Task: estimate the GW (G₀W₀@PBEsol) result for orthorhombic KNbO3.
Answer: calculated band gap 3.50 eV

Task: estimate the PBE+U result for Ag2MnNiO4 in C2/c.
Answer: volume 11.7 Å3/atom

Task: estimate the PBE0@PBE result for Ga3PAs2 in P3m1 (biaxially strained by +1.5% in the (0001) plane, cell otherwise fixed).
Answer: calculated band gap 1.66 eV

Task: estimate the GGA-PBEsol result for AgLi3Se2 in Cmme.
Answer: volume 25.0 Å3/atom

Q: What does rSCAN give for ordered In0.5Ga0.5AlO3 in R3 (at 2.5 gigapascals) (remark: doubtful)?
A: The orientationally averaged effective hole mass (harmonic average) is 1.825 mₑ.

Task: estimate the optB86b-vdW result for RuCoPtSi6 in P3m1 (at the lattice parameters of RuCoNiSi6).
Answer: DOS within ~0.2 eV of E_F 0.329 states/eV per atom

When CeO2 (Fm-3m) is measured, the band gap is 3.2 eV (fluorite, single crystal, UV-visible absorption).
Task: estimate the HSE result for cubic CeO2.
Answer: calculated band gap 3.45 eV

Q: What does GGA-PBE give for CaPdBr6 in R-3?
A: The volume is 30.0 Å3/atom.

Task: estimate the GGA-PBEsol result for ordered Sn0.5Si0.5O2 in I4_1/a.
Answer: softest optical mode frequency at q = 0 (negative if unstable) 156.8 cm⁻¹, mean electronic dielectric constant ε_∞ 4.472, static refractive index n(0) averaged over directions 2.115 and linear birefringence (e-ray index minus o-ray index) 0.015

Q: What does GGA-PBEsol give for NaMgGa2Ge2 in P3m1?
A: The DOS within ~0.2 eV of E_F is 0.272 states/eV per atom.

Q: What does r²SCAN give for Lu3GeN3O2 in Fmm2 (remark: doubtful)?
A: The electron effective mass m* is 0.65 mₑ.

Task: estimate the r²SCAN result for Ni2AuSn in Fm-3m.
Answer: volume 14.4 Å3/atom

Q: What does GGA-PBE give for B3 AlP (-1.6% equibiaxial strain in (111))?
A: The volume is 20.4 Å3/atom.

Measurements on unstrained Sb2SeTe2 (R-3m) find a volume of 30.32 Å³/atom (302 K, diffraction).
Q: What does PET-OMat-S+D3(BJ) (machine-learned potential) give for Sb2SeTe2 in R3m (+1% uniaxial strain along [11-20])?
A: The volume is 30.0 Å3/atom.

Task: estimate the SevenNet-0 (machine-learned potential) result for K3AgCr2O8 in P-3m1.
Answer: softest optical mode frequency at q = 0 (negative if unstable) -34.51 cm⁻¹

Q: What does GGA-PBEsol give for Ti3C2 MXene in P63/mmc (at 6 GPa) (remark: doubtful)?
A: The DOS within ~0.2 eV of E_F is 0.277 states/eV per atom.